Simulation summary

Compound  Space group  Theory  Calculated band gap [eV]  expt.
rubidium hexafluorobismuthate (RbBiF$_6$)  Fm$\bar{3}$m  DFT-r2SCAN  4.26  -
Pd$_2$BrCl$_3$  P$\bar{1}$  DFT-HSE06  2.13  -
CsW$_2$F$_7$  P4/mmm  r2SCAN+U+rVV10  3.29  -
La$_2$Rh  Pnma  DFT-PBE  0.00  -
strontium metatantalate (SrTa$_2$O$_6$)  Pbcn  DFT-HSE06  6.00  SrTa2O6 (Pnma): band gap 4.4 eV (powder, diffuse-reflection absorption spectroscopy)
BaCr$_2$P$_2$  I4/mmm  r2SCAN+rVV10  0.00  -
Cs$_2$PtBi$_2$  Cmcm  r2SCAN+rVV10  0.63  -
mercuric fluoride (HgF$_2$)  Fm$\bar{3}$m  DFT-HSE06  2.90  -
lead zinc tungstate (Pb$_2$ZnWO$_6$)  R$\bar{3}$  DD-r2SCANH with spin-orbit coupling  3.67  -
Cs2ThBr6  Fm-3m  DD-r2SCANH with spin-orbit coupling  6.61  -
Cs$_2$KCu$_3$F$_{12}$  C2/m  DFT-r2SCAN  0.94  -
KB$_5$C  I4/mmm  DFT-r2SCAN  1.01  -